First-principles data

| formula | space group | system | method | thermodynamic driving force for aqueous decomposition at pH 7 and a potential of 1.23 V [eV per atom] | dissolved plus gaseous atom fraction on an O- and H-free basis (pH = 7, E = 1.23 V) [%] | Pilling–Bedworth ratio for the O-containing solids formed at pH 7 and 1.23 V |
|---|---|---|---|---|---|---|
| GaO<sub>4</sub>P | C2, no. 5 | pH: 7 | a Pourbaix diagram (r2SCAN, with tabulated energies of ions and oxides) | 0.11 | 50 | 0.3 |
| NiS | P4<sub>2</sub>/m, no. 84 | pH: 7 | a Pourbaix diagram (r2SCAN, with tabulated energies of ions and oxides) | 4.01 | 100 | 0.0 |